Simulation summary

HSEsol run on monoclinic Ba₁₂PdS₂₈Zn₁₁Zr₂ in #8 finished: volume = 24 Å³ per atom
r2SCAN+U run on Sr5Ti4O11(O2)2 in C2/m finished: volume = 12 Å³ per atom
r2SCANh run on Mo3ReAsTe7 in Pm finished: volume = 28 Å³ per atom
r2SCAN meta-GGA run on Ta19C20 in P4/m finished: volume = 11 Å³ per atom
r2SCAN meta-GGA run on Rh2InAl in P4/mmm finished: volume = 15 Å³ per atom
r2SCAN meta-GGA run on cubic Mg₃S₄Zn in #215 finished: volume = 22 Å³ per atom
r2SCAN+rVV10 run on K2MgSiS4 in P4/nbm finished: volume = 23 Å³ per atom
r2SCAN+rVV10 run on Cs2Ag2TiTe4 in P42/mcm finished: volume = 35 Å³ per atom
r2SCAN+rVV10 run on monoclinic Al₆Cd₂Te₁₁ in #4 finished: volume = 32 Å³ per atom
r2SCAN meta-GGA run on tetragonal Al₃Cu₂MgPS₅ in #81 finished: volume = 19 Å³ per atom
r2SCAN meta-GGA run on HfCu6Al6 in Immm finished: volume = 14 Å³ per atom
r2SCAN meta-GGA run on tetragonal CdMgO₄Pt in #91 finished: volume = 12 Å³ per atom
r2SCAN meta-GGA run on tetragonal NbSn₂ in #140 finished: volume = 22 Å³ per atom [measured: NbSn2 (Fddd): volume 22.19 Å³/atom (diffraction)]
r2SCAN+rVV10 run on BaSi2-type strontium digermanide finished: volume = 27 Å³ per atom [measured: SrGe2 (P-3m1): volume 25.11 Å³/atom (diffraction)]
r2SCAN meta-GGA run on tetragonal AsPt₅Y in #123 finished: volume = 17 Å³ per atom
r2SCAN+U+rVV10 run on Cu3O4 in P-1 finished: volume = 12 Å³ per atom